Calculated properties

formula & symmetry & case & experiment & theory & remark & result \\
\hline
Ti$_5$MoSi$_4$ & #83 & - & - & mBEEF & - & density of states within about 0.4 eV of the Fermi energy 0.534 states/eV per atom \\
FePd$_9$Sn$_2$ & #123 & neutral Pd$_\text{Sn}$ defect, calculated in a cell of 24 atoms & - & mBEEF & - & density of states within about 0.4 eV of the Fermi energy 0.707 states/eV per atom; spin polarization near the Fermi level -17.55 %; total spin magnetic moment of the cell 9.628 μ_B; highest spin magnetic moment among all atomic sites 3.577 μ_B \\
Hf2TiN2 & C2/m & - & - & r²SCAN-L & - & density of states within about 0.4 eV of the Fermi energy 0.440 states/eV per atom \\
Ir$_8$Pt & #139 & neutral V$_\text{Ir}$ defect (next to 11 Ir and 1 Pt), calculated in a cell of 27 atoms & - & PBEsol & - & density of states within about 0.4 eV of the Fermi energy 1.012 states/eV per atom \\
BaYIn$_2$ & #123 & - & - & OFR2 & - & density of states within about 0.4 eV of the Fermi energy 0.656 states/eV per atom \\
ZrTi3C3N & R3m & - & - & revTPSS & - & density of states within about 0.4 eV of the Fermi energy 0.201 states/eV per atom \\
RuSb & #62 & (010) face, film 7.6 angstroms in thickness & - & PBEsol & - & density of states within about 0.4 eV of the Fermi energy 1.074 states/eV per atom \\
Sc$_2$Pd$_4$ZnIn & #166 & - & - & HSEsol & - & density of states within about 0.4 eV of the Fermi energy 0.409 states/eV per atom \\
ZrTiMo$_2$C$_4$ & #2 & Nb$_\text{Zr}$ defect, site fraction 1/4 & - & optB88-vdW & - & density of states within about 0.4 eV of the Fermi energy 0.334 states/eV per atom \\
Au$_3$Al$_2$ & #166 & neutral Al$_\text{Au}$ defect (12-fold site), calculated in a cell of 35 atoms & - & SOGGA & - & density of states within about 0.4 eV of the Fermi energy 0.345 states/eV per atom \\
SrCa$_2$Zn$_2$ & #12 & Ba$_\text{Sr}$ defect, site fraction 1/5 & - & HISS & - & density of states within about 0.4 eV of the Fermi energy 0.669 states/eV per atom \\
Ag$_8$In$_3$ & #12 & - & - & MS0 & - & density of states within about 0.4 eV of the Fermi energy 0.268 states/eV per atom \\
CSi$_7$ & #12 & - & - & PBEsol & - & density of states within about 0.4 eV of the Fermi energy 0.423 states/eV per atom \\
CaCuIn$_4$ & #11 & neutral In$_\text{Cu}$ defect, calculated in a cell of 24 atoms & - & PBEsol & - & density of states within about 0.4 eV of the Fermi energy 0.336 states/eV per atom \\
YMnRuC$_2$ & #119 & Fe$_\text{Ru}$ defect, site fraction 1/5 & - & PBEsol & - & density of states within about 0.4 eV of the Fermi energy 0.648 states/eV per atom; spin polarization near the Fermi level -12.22 %; highest spin magnetic moment among all atomic sites 0.906 μ_B \\
Ti2InGa & P4/mmm & - & - & HSE06 & - & density of states within about 0.4 eV of the Fermi energy 0.485 states/eV per atom \\
C54 titanium disilicide & - & Pb$_\text{Ti}$ defect, site fraction 1/12 & - & HLE17 & - & density of states within about 0.4 eV of the Fermi energy 0.431 states/eV per atom \\
V$_5$Cr & #65 & - & - & SCAN & - & density of states within about 0.4 eV of the Fermi energy 1.274 states/eV per atom \\
SnSi$_5$C$_2$Ge$_4$ & #1 & neutral Sn$_\text{Ge}$ defect (site 2 of 4), calculated in a cell of 24 atoms & - & v2-sregTM & doubtful: the cells may differ in a second way, such as a distortion that only some of them made, so their differences needn't come from the stated change & density of states within about 0.4 eV of the Fermi energy 0.203 states/eV per atom \\
CuCr2O4 & Fd-3m & - & CuCr2O4 (Fddd): ordered moment = 2.61 μB (for Cr, 2 K, neutron powder diffraction) & PBEsol & - & density of states within about 0.4 eV of the Fermi energy 0.555 states/eV per atom; spin polarization near the Fermi level 98.22 %; highest spin magnetic moment among all atomic sites 2.307 μ_B \\
D019 Ti3In & P63/mmc & As substituting for In, 25% As & - & PBEsol & - & density of states within about 0.4 eV of the Fermi energy 1.139 states/eV per atom \\
Hf$_2$Zr$_2$TiN$_5$ & #107 & neutral Zr$_\text{Hf}$ defect (site 1 of 2), calculated in a cell of 50 atoms & - & r²SCAN & - & density of states within about 0.4 eV of the Fermi energy 0.354 states/eV per atom \\
Hg1 Pb2 Sn1 Te4 & P2/m & - & - & r²SCAN-L & - & density of states within about 0.4 eV of the Fermi energy 0.300 states/eV per atom \\
Nb$_3$WPt$_2$Al$_6$ & #160 & - & - & AM05 & - & density of states within about 0.4 eV of the Fermi energy 0.412 states/eV per atom \\